Calculated properties

Pb2ZrSnO6 in P4/mmm by PW91 -> calculated lowest direct bandgap 2.490 eV
titanium dioxide in P4₂/nmc, #137 by HSE -> calculated lowest direct bandgap 4.055 eV [measured: TiO2 (anatase, I41/amd): smallest direct gap 3.98 eV (experiment quoted from earlier work)]
BaCaHf₂O₆ in Pmm2, #25, at 6 GPa by PBE0 -> calculated lowest direct bandgap 6.170 eV
Cd₂HgS₂Se in P3m1, #156 by HSE06@PBE -> calculated lowest direct bandgap 0.909 eV
InAlSb₂ in P4̄m2, #115 by PBE+D4 -> calculated lowest direct bandgap 0.533 eV
PbWO₅ in Amm2, #38 by GGA-PBEsol -> calculated lowest direct bandgap 1.306 eV
wurtzite AlP in P63mc by GW (G₀W₀@PBE) -> calculated lowest direct bandgap 3.330 eV [measured: AlP (zincblende, F-43m): smallest direct gap 3.62 eV (298 K)]
Ge₅Si in Imm2, #44 by r²SCAN -> calculated lowest direct bandgap 0.885 eV
germanium dioxide in I4₁/amd, #141 by HSE03 -> calculated lowest direct bandgap 4.606 eV [measured: GeO2 (rutile, P42/mnm): band gap 4.68 eV]
InGaN₂ in P3m1, #156, -1% biaxial strain in the (10-10) plane by GLLB-SC -> calculated lowest direct bandgap 1.104 eV [measured: In0.5Ga0.5N (alloy, wurtzite, P63mc): band gap 1.75 eV (film, 295 K, optical absorption)]
2H ε-gallium selenide by HSE06@PBE -> calculated lowest direct bandgap 1.522 eV [measured: smallest direct gap 2.13 eV (ε, single crystal, 4.2 K, magneto-optical absorption)]
zinc-blende gallium nitride in F4̄3m, #216, +1.6% biaxial strain in the (001) plane by LDA -> calculated lowest direct bandgap 1.595 eV [measured: unstrained GaN (cubic, F-43m): band gap 3.3 eV]